crystal	symmetry	theory	result	experiment
chromium aluminum carbide MAX phase	-	MS2	m_spin(Cr) 1.18 μB; m_spin(C) 0.09 μB	-
Ba	Im-3m	BEEF-vdW	volume 62.4 Å³/atom	volume 62.50 Å³/atom (5 K, diffraction)
gadolinium aluminate perovskite	Pnma	r2SCAN+D3	volume 10.2 Å³/atom	volume 10.38 Å³/atom (295 K, diffraction)
grossite calcium dialuminate	-	MACE-MPA-0 (a learned potential that was trained on PBE), at its own relaxed structure and not DFT's	volume 12.8 Å³/atom	volume 12.40 Å³/atom (diffraction)